At the DFT-r2SCAN level, Sr3Zn4Si2 in C2/m shows a lattice constant a of 11.72 Å, a lattice constant b of 4.315 Å, a lattice constant c of 8.785 Å, a density of 4.417 g/cm³, a mean distance to the nearest neighbour of 2.751 Å and a β of the conventional cell of 100.8 °.

According to HSE06+D3, TiPt2S2Se4 in Cm, #8 has a calculated band gap of 1.05 eV.

According to rVV10, β-tin selenide (biaxial ε∥ = +3%, (001) plane) has a calculated smallest direct gap of 0.436 eV. In experiments on unstrained SnSe (orthorhombic layered Pmcn, Pnma), the smallest direct gap is 1.05 eV (300 K, polarised white-light reflection/transmission).

At the PET-OMat-S (machine-learned potential) level, Fe3CuO in Pm-3m, #221 (remark: without LO-TO splitting) shows a top optical phonon of 454 cm⁻¹.

According to PET-MAD-S 1.6 (machine-learned potential), Cs4TlBi3 in Pmm2 has an energy of formation of -0.49 eV per atom.

At the DFT-PBEsol level, In2Al4PSb5 in Cm, #8 (biaxial ε∥ = -3.6%, (001) plane) (remark: doubtful: two programs disagree under PBEsol) shows an energy relative to the unstrained cell of 28.31 meV/atom.

At the PET-OMat-S (machine-learned potential) level, AcRuCoO6 in P-31m, #162 shows a transverse speed of sound in a polycrystal of 2.333 km/s and an elastic Debye temperature of 327.7 K.

According to r²SCAN+D3(BJ), C26H16Te2 in P2/c, #13 has a density of 1.932 g/cm³, a mean distance to the nearest neighbour of 1.200 Å, a lattice constant a of 18.31 Å, a lattice constant b of 6.336 Å, a lattice constant c of 8.837 Å and a β of the conventional cell of 101.9 °.

At the r²SCAN+rVV10 level, Ge3Sc2Se3Te3 in R3m (at 2 GPa) shows a density of states within about 0.4 eV of the Fermi level of 0.211 states/eV per atom.

According to SevenNet-0 (machine-learned potential), CoNi2Ag3In6 in Pm, #6 has a lowest optical phonon at the zone centre (negative if imaginary) of 27.04 cm⁻¹.

According to DFT-HSE06, BeHg2ZnTe4 in P-4m2, #115 has an energy of formation of -0.38 eV per atom.

At the OFR2 level, VZnGa in P63/mmc, #194 (external pressure of 3 GPa) shows a volume of 13.6 Å³ per atom.

At the DFT-PBEsol level, Mn2CuPdNi2 in P4/mmm, #123 (external pressure of 4 GPa) shows a net moment of 1.45 μB per atom.

According to HSE06+BSE, BaIn2O4 in P21/m, #11 has a refractive index at 589 nm with excitons of 2.094.

At the DFT-r2SCAN level, Ni3AgPb2Bi in Cm, #8 shows a volume of 18.9 Å³ per atom.

At the DFT-PBEsol level, MnPd5As in P4/mmm, #123 (remark: not the ground state) shows a volume of 15.2 Å³ per atom.

At the DFT-r2SCAN level, Cu2CdSiSe4 in Ama2 shows a density of states within about 0.4 eV of the Fermi level of 0.339 states/eV per atom.

At the DFT-PBEsol level, ScPtCuTl in F-43m, #216 shows a density of states within about 0.2 eV of the Fermi level of 0.509 states/eV per atom and a mean Fermi velocity of 5.740 10⁵ m/s.

At the HSEsol level, NbCoCu4 in F-43m, #216 (remark: doubtful: the average over energy may be far from the value at the Fermi level itself, and can even change the other way) shows a density of states within about 0.2 eV of the Fermi level of 0.164 states/eV per atom.

At the DFT-r2SCAN level, C3H5NS2 in P-1, #2 (external pressure of 6 GPa) shows a mean electron mass of 1.81 electron masses.

According to DFT-r2SCAN, AgBi in P63/mmc, #194 has a calculated band gap of 0.00 eV. In the lab, AgBi (phase not stated) shows a band gap of 0 eV (a metal, no gap).

At the PBE0@PBE level, SnSi7 in P-4m2 shows a calculated band gap of 1.39 eV.

At the PET-MAD-S 1.6 (machine-learned potential) level, Cd2LaRh in Cmcm (remark: without LO-TO splitting) shows a top optical phonon of 155 cm⁻¹.

At the SevenNet-0 (machine-learned potential) level, Ca2MgSO6 in Fm-3m, #225 shows a longitudinal speed of sound in a polycrystal of 8.360 km/s, a transverse speed of sound in a polycrystal of 4.480 km/s and an elastic Debye temperature of 682.1 K.

According to DFT-PBEsol, Pt4Ni3Ga in I4/mmm, #139 (remark: doubtful) has a magnetocrystalline anisotropy (positive for an easy axis) of -0.080 meV/atom and a magnetocrystalline anisotropy per volume (positive for an easy axis) of -0.977 MJ/m³.

At the PET-OMat-S (machine-learned potential) level, La2NiPtGa4Al8 in I4/mmm, #139 shows an elastic constant C44 of 54.57 GPa, a Poisson's ratio (Hill average) of 0.261, a longitudinal speed of sound in a polycrystal of 5.121 km/s, a transverse speed of sound in a polycrystal of 2.911 km/s and an elastic Debye temperature of 362.0 K.

At the SG4 level, La2Hg6SiGe in Amm2 (remark: doubtful: it includes the strain energy of another functional's geometry) shows an energy of formation of -0.38 eV per atom.

According to PET-MAD-S 1.6 (machine-learned potential), ZrAuSb in Pnma has a lowest optical phonon at the zone centre (negative if imaginary) of 22.08 cm⁻¹.

At the DFT-PBEsol level, Hf5MoCo4 in P4/mmm, #123 (+1.5% [100]/[001] shear strain) shows a net moment of 0.14 μB per atom.

According to DFT-PBEsol, cuprous chromite in P63/mmc, #194 (90° spin spiral) has a mean distance to the nearest neighbour of 1.870 Å.

At the r²SCAN+D3(BJ) level, Se2O in C2, #5 shows a mean electron mass of 0.50 electron masses.

According to DFT-HSE06, BaScAuTe3 in Cmcm, #63 (biaxial ε∥ = -2.4%, (001) plane) has a calculated band gap of 0.87 eV.